Simulation summary

Formula & Symmetry & Case & Method & Atomic volume [Å^3/atom] & lab value \\
\hline
monoclinic Sn$_{3}$GeS$_{4}$Se$_{4}$ & P2/m & - & r2SCAN+D3(BJ) & 23.9 & - \\
Ruddlesden–Popper Li$_{2}$SrNb$_{2}$O$_{7}$ & I4/mmm & ε$_{biax}$ = +1% in the (001) plane & DFT (r2SCAN) & 11.8 & unstrained Li2SrNb2O7 (I4/mmm): volume 11.76 Å³/atom (diffraction) \\
rhombohedral CIN & R3m & - & DFT (LDA) & 22.7 & - \\
monoclinic C$_{4}$H$_{4}$N$_{8}$O$_{2}$ & P2$_{1}$/c & +1.2% uniaxial strain parallel to [001] & MACE-MPA-0+D3(BJ) (machine-learned potential) & 11.1 & unstrained C4H4N8O2 (P21/c): volume 10.03 Å³/atom (153 K, diffraction) \\